DFT results

Calculations on NaHg (space group Cmcm) with r²SCAN yield an average DOS within approximately ±0.2 eV of the Fermi level of 0.385 states/eV per atom.
With HSE06@PBE, we obtain for an ultrathin sheet of tin mercury selenide (SnHgSe2) (space group Cm, no. 8) (2 monolayers) a computed minimum direct energy gap of 1.822 eV.
With GGA-PBEsol, we obtain for Br substituting for S in LiGaS2 (space group P-3m1) (1 in 18) a substitution energy E_sub of 0.22 eV.
With GGA-PBEsol, we obtain for a neutral interstitial H atom in aluminum antimonide (AlSb) (space group P3m1, no. 156) ((0001)-oriented, in-plane biaxial strain of +0.8%, supercell size 36 atoms) a displacement d_max of the most displaced host atom of 0.676 Å.
With GGA-PBEsol, we obtain for the (11-20) surface of lead cadmium telluride (PbCdTe2) (space group R-3m, no. 166) (8.8 Å thick) a nearest-neighbor distance averaged over all atoms of 2.851 Å, a slab thickness between the outermost nuclei of 7.405 Å and a minimum distance between any two atoms of 2.777 Å.
Calculations on bcc V with BLYP yield a V/N of 13.8 A^3/atom. Experimentally, it has a volume of 13.82 Å³/atom (diffraction).
Calculations on Bi4S3Te3 (space group Cm) with PET-MAD-S 1.6+D3(BJ) (machine-learned potential) yield a lowest ω_opt(Γ) (< 0 if imaginary) of 31.00 1/cm.
Calculations on substitutional In in hcp Al (space group P6_3/mmc, no. 194) (dopant: In, 3.12%) with DFT-LDA yield an average DOS within approximately ±0.4 eV of the Fermi level of 0.406 states/eV per atom.
Calculations on TiNiSi2 (space group Pmmn) with DFT-LDA yield an average DOS within approximately ±0.2 eV of the Fermi level of 0.343 states/eV per atom.
Calculations on the Hf-Zr-Al compound HfZrAl6 (space group I4mm, no. 107) with GGA-PBEsol yield an average DOS within approximately ±0.2 eV of the Fermi level of 0.282 states/eV per atom.
With DFT-LDA, we obtain for an ultrathin sheet of 3R-NbSe2 (space group R3m, no. 160) (1L) an average DOS within approximately ±0.2 eV of the Fermi level of 0.908 states/eV per atom.
Calculations on a sheet of Ge2SeTe (space group P21/m) (2 layers) with rev-vdW-DF2 (remark: doubtful: the cells may differ in a second way, such as a distortion that only some of them made, so their differences needn't come from the stated change) yield a cleavage energy Ecl of 0.49 J/m².
Calculations on hafnium tantalum chromium nitride (HfTaCrN3) (space group Imm2, no. 44) with GGA-PBEsol yield a unit-cell edge length a of 3.067 Å, a lattice constant b of 4.373 Å, a c-axis length of 9.175 Å, a D_calc of 12.24 g/cm³, a nearest-neighbor distance averaged over all atoms of 2.120 Å and a minimum distance between any two atoms of 2.081 Å.
With SevenNet-l3i5 (machine-learned potential), we obtain for ferruccite (NaBF4) (space group Cmcm, no. 63) a V/N of 12.6 A^3/atom. Experiment gives it a volume of 12.11 Å³/atom (diffraction).
With HSE03, we obtain for a neutral vacancy on the H sublattice (site 1 of 2) in tetragonal LiH2N (64-atom supercell) (remark: doubtful) a computed largest energy gap near the Fermi level of 2.463 eV.
Calculations on Al8P6SbAs (space group R3m, no. 160) with PET-OMAD-S (machine-learned potential) yield a B0 of 76 GPa.
Calculations on tantalum tungsten nitride (TaW2N3) (space group Amm2, no. 38) (-1.5% (100) biaxial strain ({0001} of the parent hexagonal lattice)) with TPSS yield an average DOS within approximately ±0.4 eV of the Fermi level of 0.421 states/eV per atom.
With GGA-PBEsol, we obtain for C substituting for N (next to 6 Ti) in HfTi3N4 (space group P4/mmm) (12.5% C) an average DOS within approximately ±0.4 eV of the Fermi level of 0.379 states/eV per atom.
Calculations on the (010) surface of HfZr2CN2 (space group Imm2, no. 44) (4.6 Å thick) with GGA-PBE yield an average DOS within approximately ±0.2 eV of the Fermi level of 0.461 states/eV per atom.
Calculations on the (11-20) surface of In3Ga2As3Sb2 (space group R3m, no. 160) (8.6 Å thick) with GGA-PBEsol yield a computed Eg of 0.81 eV.
Calculations on the Ta-W compound TaW3 (space group Fm-3m, no. 225) with PET-OMat-S (machine-learned potential) yield a formation energy from the elements of -0.08 eV atom⁻¹.
Calculations on the (010) surface of W3Mo2 (space group Fmmm) (8.9 Å film) with optB88-vdW yield an average DOS within approximately ±0.2 eV of the Fermi level of 0.845 states/eV per atom.
Calculations on a neutral vacancy on the W sublattice in tantalum tungsten sulfide (TaWS4) (space group P-6m2, no. 187) (relative to the pure elements, supercell of 24 atoms) with DFT-LDA (remark: doubtful: it includes the strain energy of another functional's geometry) yield an energy of formation of 6.47 eV.
Calculations on Ga3AlAs2P2 (space group Cm, no. 8) with r²SCAN yield a computed Eg of 1.67 eV.